Computed values

When a sheet of CrSiTe3 (R-3) (1 layer) is calculated with vdW-DF-cx, the ionization energy is 5.03 eV. We ran PBE on In substituting for Zn in ilmenite-type ZnGeO3 (1 in every 8 substituted) and found that its calculated widest gap near the Fermi level is 1.760 eV and its calculated gap between filled and empty levels is 0.000 eV. We ran PET-OMAD-S+D3(BJ) (machine-learned potential) on trigonal ordered CdSe0.5Te0.5 (P3m1) and found that its volume is 30.0 Å³/atom. We ran SevenNet-l3i5 (machine-learned potential) on S substituting for F in rocksalt NaF (1 in every 16 substituted) and found that its substitution energy is 5.74 eV. We ran PBE on BaSr3Mg2P3Cl3 (Cm) (remark: doubtful: it includes the strain energy of another functional's geometry) and found that its energy of mixing from Ba4Mg2P3Cl3 and Sr4Mg2P3Cl3 in the C2/m structure is -9.263 meV/atom. We ran MACE-MPA-0 (machine-learned potential) on monoclinic In2GaAlO6 (Cm) and found that its energy of formation is -2.15 eV/atom. When the (11-20) surface of Ga2GeTe (R3m) (4.2 Å film) is calculated with LDA, the ionization energy is 5.20 eV. We ran PBE0@PBE on a nanosheet of 3R-WS2 (N = 2 layers) and found that its calculated band gap is 2.56 eV. In experiments on WS2 (R3m), the optical gap is 2.0 eV (nanostructure, 1 layer, 295 K, photoluminescence).